Formula, Symmetry, System, Method, Remark, Result, measured
rhombohedral AuSiAs, No. 160, -, r2SCAN+rVV10, -, net spin moment 0.00 μB/atom, -
Na4PtO4, C2/m, -, r2SCAN, -, mean atomic volume 13.0 Å3/atom, -
orthorhombic Cs5FeO3I, No. 38, -, PBE, -, heat of formation -1.25 eV/atom, -
tetragonal MnSbO4, No. 88, -, HSE06+D3, -, calculated band-gap energy 2.45 eV, -
monoclinic Ni3HfB2O8, No. 14, -, r2SCAN+U, -, shear elastic modulus 94.6 GPa; Young's modulus 241 GPa, -
tetragonal sodium lithium oxide (NaLiO), No. 129, -, DD-r2SCANH, -, offset of the lowest direct gap above the band gap computed with DD-r²SCANH 0.00 eV, -
Cs2P4S11, C2, -, HSE06, -, calculated smallest direct gap 2.89 eV, -
hexagonal barium platinum silicide (BaPtSi), No. 187, -, PBE, -, heat of formation -0.81 eV/atom, -
trigonal silver titanium telluride (AgTi3Te6), No. 162, -, r2SCAN+rVV10, -, bulk modulus 42 GPa, -
glaserite-type Rb3LuV2O8, -, -, r2SCAN+rVV10, -, theoretical density 4.68 g/cm^3; energy relative to competing phases -36 meV atom⁻¹; cohesive energy 5.67 eV/atom, -
monoclinic BeCO3 (beryllium carbonate), No. 9, -, HSE06, -, heat of formation -1.94 eV/atom, BeCO3 (phase not stated): formation enthalpy -245 kcal/mol (298.15 K)
monoclinic cesium barium copper fluoride (Cs2Ba2Cu3F12), No. 12, -, PBE, -, heat of formation -2.54 eV/atom, -
monoclinic FeBrCl, No. 10, -, r2SCAN+rVV10, -, theoretical density 4.10 g/cm^3; cohesive energy 3.49 eV/atom, -
CrO3, Cm, -, r2SCAN+rVV10, -, net spin moment 0.00 μB/atom, -
tetragonal intermetallic Co2NiPt, No. 131, transition: Curie, PBE force theorem, -, paramagnetic Curie temperature θp (force theorem) 1286 K; width of the magnon spectrum from force-theorem calculations 451 meV; Dsw (magnetic force theorem) 723 meV Å², -
KGe2N3, Pbcn, -, r2SCAN, -, heat of formation -0.26 eV/atom, -
YbMgGe, Pnma, -, r2SCAN, -, bulk modulus 56 GPa, -
tetragonal potassium magnesium aluminum telluride (KMg2AlTe4), No. 121, -, r2SCAN+rVV10, -, heat of formation -0.91 eV/atom, -
KPd2H2, C2/m, -, r2SCAN, -, theoretical density 5.23 g/cm^3; cohesive energy 2.90 eV/atom; DOS at the Fermi level 0.181 per eV per atom, -
orthorhombic LaHfN2F, No. 74, -, HSE06, -, calculated smallest direct gap 2.69 eV; theoretical density 8.37 g/cm^3, -
orthorhombic potassium nickel fluoride (K2NiF5), No. 71, -, r2SCAN+U, -, theoretical density 2.62 g/cm^3; energy relative to competing phases 52 meV atom⁻¹, -
thortveitite-type copper pyrophosphate, -, -, PBE, -, net spin moment 0.00 μB/atom, -
UVO5, P2221, -, r2SCAN+rVV10, -, mean atomic volume 13.1 Å3/atom, UVO5 (Pbcm): volume 13.12 Å³/atom (diffraction)
CuMn2TiO6, P-1, -, r2SCAN, -, theoretical density 5.17 g/cm^3; energy relative to competing phases 60 meV atom⁻¹; cohesive energy 5.36 eV/atom, -
trigonal calcium zinc nitride (CaZn2N2), No. 164, -, HSE06, -, calculated band-gap energy 1.95 eV, "band gap 1.98 eV (trigonal, isostructural to CaMg2N2, ceramic, 10 K, photoluminescence)"
cubic lithium europium beryllium fluoride (Li2Eu2Be3F12), No. 198, -, r2SCAN, the magnetic order is undecided, net spin moment 0.74 μB/atom, -
triclinic sodium beryllium oxide (Na6Be2O5), No. 2, -, PBE, -, heat of formation -1.74 eV/atom, -
PdIn2S4, I4/m, -, r2SCAN, -, heat of formation -0.64 eV/atom, -
Ba(OH)F·2H2O, P4/nmm, -, r2SCAN+rVV10, -, theoretical density 3.36 g/cm^3; energy relative to competing phases 4 meV atom⁻¹; cohesive energy 4.12 eV/atom, -
trigonal intermetallic MnFe2CoRh2, No. 164, -, r2SCAN, -, heat of formation -0.29 eV/atom, -
Tl2MgTe2, P-3m1, -, r2SCAN+rVV10, -, net spin moment 0.00 μB/atom, -
tetragonal neodymium rhodium palladium phosphide (NdRhPdP2), No. 129, -, r2SCAN, 4f moments left out, net spin moment 0.00 μB/atom, -